DFT results

3C-SiC (F$\bar{4}$3m) was studied in DFT-LDA, where its volume equals 10 Å³/atom. In experiments on it, the volume is 10.35 Å³/atom (diffraction).

Within SevenNet-l3i5 (machine-learned potential), BaSnF4 (P4/mmm) is found to have a lowest optical phonon at the zone centre (negative if imaginary) of -135.4 cm⁻¹.

ZrPd2Ga (P63/mmc) was studied in DFT (PBEsol), where its lowest optical phonon at the zone centre (negative if imaginary) equals 75.68 cm⁻¹, its resistivity from phonons at 300 K (in the basal plane) equals 22.58 μΩ cm, its resistivity from phonons at 300 K (along c) equals 37.32 μΩ cm, its electron-phonon coupling constant λ equals 0.499 and its electrons' mean free path at 300 K equals 4.917 nm.

Within PET-OMAD-S (machine-learned potential), Sr2Ge4Sb3As (Cm) (on the lattice of Sr2Sn4Sb3As) is found to have a lowest optical phonon at the zone centre (negative if imaginary) of 31.60 cm⁻¹.